Computed values

HSEsol gives Nb6WSi (Pm-3) (remark: without LO-TO splitting) a highest phonon wavenumber at q = 0 (without LO–TO splitting) of 259 cm^-1.
LDA predicts that MgCuGaTe3 (Cm) (remark: doubtful) has an average electron effective mass of 0.08 m₀.
PET-OMat-S (machine-learned potential) predicts that RbTiBr3 (P63/mmc) has a ΔEf of -1.49 eV per atom.
r2SCAN gives ordered Sr0.5Ca0.5O (R-3m) (under biaxial strain of +1% in the (0001) plane) a directionally averaged hole effective mass (harmonic mean) of 0.960 m₀, an E_strain of 1.801 meV/atom and a mean in-plane stress σ∥ (positive = tensile) of 2.042 GPa.
r2SCAN predicts that Ag2O (Imma) has a V/N of 16.5 A^3/atom. As measured, Ag2O (Pn-3m) has a volume of 17.50 Å³/atom (diffraction).
r2SCAN predicts that HfTiNi2Cu2In2 (P-4m2) (P-4m2 order with 67% unlike pairs) has a calculated VBM–CBM gap of 0.00 eV.
LDA gives Ba2Li6In (P-3m1) (+3% axial strain in the [0001] direction) a V/N of 26.6 A^3/atom.
r2SCAN gives Nb5C4N (R-3m) (at p = 5 GPa) a length of lattice vector a of 3.143 Å, a cell parameter along the c axis of 38.55 Å, a calculated density of 7.955 g/cm3, a ⟨dNN⟩ of 2.210 Å, a shortest C–X distance (X in the first shell) of 2.185 Å and a longest center-to-vertex distance in the C coordination polyhedron of 2.239 Å.
PBEsol predicts that CrPt6Pb (P4/mmm) has a calculated density of 18.96 g/cm3, a ⟨dNN⟩ of 2.732 Å, a length of lattice vector a of 3.956 Å, a cell parameter along the c axis of 8.000 Å and an average Pb-site bond length (12 nearest neighbors) of 2.878 Å.
r2SCAN gives Cs2In2Bi2S (I4/mmm) a V/N of 40.0 A^3/atom.
EAM (force field) predicts that ZrPt5Ag2 (I4/mmm) (same cell size and shape as ZrPt5Cu2) has a bulk elastic modulus of 283 GPa.
SevenNet-l3i5 (machine-learned potential) gives CrRh6Au (P4/mmm) a bulk elastic modulus of 252 GPa.
PBEsol gives MnBiO4 (I41/amd) (90° spin-spiral state) a net magnetic moment μ of 0.00 μB per atom.
HSE06 predicts that NaGaCl3Br (Cm) (-1.2% uniaxial strain along [010]) has a calculated smallest valence-to-conduction band gap at the same k-point of 5.357 eV.
Stillinger-Weber (force field) gives HgZnSe2 (Cm) (Pm order with 50% unlike pairs) an E − E(R3m ordering) of 0.013 meV/atom.
DD-r2SCANH gives Rb2NaCoH6 (P-3m1) (shear strain of +3.6% between the [0001] and [1-100] directions) a calculated VBM–CBM gap of 6.15 eV.
SCAN gives Mn4RhPt (F-43m) (remark: not the ground state) an average DOS within approximately ±0.2 eV of the Fermi level of 0.848 states/eV per atom, a spin polarisation in the vicinity of the Fermi level of 31.33 % and a maximum atom-resolved spin moment of 1.480 μB.
r2SCAN gives Ni2HgGa (P42/mmc) (same cell size and shape as Ir2HgGa) an average DOS within approximately ±0.4 eV of the Fermi level of 0.653 states/eV per atom.
rev-vdW-DF2 gives H2MnO2 (C2/m) (under biaxial strain of -3% in the (001) plane) a maximum atom-resolved spin moment of 4.448 μB, an E_strain of 8.552 meV/atom and a mean in-plane stress σ∥ (positive = tensile) of -4.932 GPa. In experiments on unstrained H2MnO2 (P-3m1), the ordered moment is 4.95 μB (powder, for Mn, low-temperature magnetic structure determination).
HSE06+D3(BJ) predicts that C2H6Cl5TaTe (Cmc21) (at p = 4 GPa) has a calculated smallest valence-to-conduction band gap at the same k-point of 2.497 eV and a directionally averaged hole effective mass (harmonic mean) of 1.193 m₀.
LDA gives rock-salt LuBi (Fm-3m) a calculated VBM–CBM gap of 0.00 eV. As measured, it has a band gap of 0 eV (metallic, no gap).
HISS gives Mn2In3 (P4/m) (remark: not the ground state) a V/N of 21.5 A^3/atom.
PBEsol predicts that Mn3Co (P-4m2) has a calculated density of 9.060 g/cm3, a ⟨dNN⟩ of 2.433 Å, a length of lattice vector a of 3.441 Å, a cell parameter along the c axis of 3.463 Å and an average Co-site bond length (12 nearest neighbors) of 2.438 Å.
rev-vdW-DF2 gives Cu2MoCl6 (R-3) (+0.75% biaxial strain in the (0001) plane) an average DOS within approximately ±0.2 eV of the Fermi level of 0.494 states/eV per atom, a spin polarisation in the vicinity of the Fermi level of 99.99 %, a maximum atom-resolved spin moment of 1.751 μB, an E_strain of 0.246 meV/atom and a mean in-plane stress σ∥ (positive = tensile) of 0.469 GPa.
vdW-DF2 gives Bi2Te3 (C2/m) a bulk elastic modulus of 21 GPa. Measurements on Bi2Te3 (alpha, rhombohedral tetradymite, R-3m) find a bulk modulus of 32.5 GPa.
r2SCAN predicts that TiSe (Pnma) (under biaxial strain of -3.6% in the (001) plane) has a length of lattice vector a of 6.233 Å, a b of 3.355 Å, a cell parameter along the c axis of 6.442 Å, a calculated density of 6.253 g/cm3, a ⟨dNN⟩ of 2.510 Å and a shortest Ti–X distance (X in the first shell) of 2.510 Å. In experiments on TiSe (Pnma), a = 6.462, b = 3.494, c = 6.222 Å (X-ray diffraction, on the paper's own axes).
SevenNet-l3i5 (machine-learned potential) gives CuZnAlSe3 (Cm) a V/N of 22.7 A^3/atom.
rev-vdW-DF2 predicts that Se3Te2 (Cc) (under biaxial strain of +3.6% in the (001) plane) has a length of lattice vector a of 9.061 Å, a b of 14.20 Å, a cell parameter along the c axis of 6.611 Å, a calculated density of 4.453 g/cm3, a ⟨dNN⟩ of 2.515 Å and a shortest Se–X distance (X in the first shell) of 2.445 Å.
r2SCAN gives Zr4N5 (I4/m) (under biaxial strain of -0.8% in the (001) plane) a V/N of 12.9 A^3/atom.
MACE-MPA-0 (machine-learned potential) predicts that IrNiPd4 (Amm2) (-0.75% biaxial strain in the (001) plane) has an E_strain of 1.419 meV/atom and a mean in-plane stress σ∥ (positive = tensile) of -2.102 GPa.
SevenNet-l3i5 (machine-learned potential) predicts that Zr4Co2NiZn (R-3m) (remark: without LO-TO splitting) has a highest phonon wavenumber at q = 0 (without LO–TO splitting) of 168 cm^-1.
PET-OMAD-S (machine-learned potential) predicts that Pb4N2HCl (R-3m) has an arithmetic mean of the Voigt and Reuss shear moduli of 20.04 GPa, a Young's modulus (Voigt–Reuss–Hill average) of 52.95 GPa, an elastic stiffness c11 of 82.81 GPa, an elastic stiffness c12 of 32.48 GPa, an elastic stiffness c13 of 36.85 GPa and an elastic stiffness c33 of 66.74 GPa.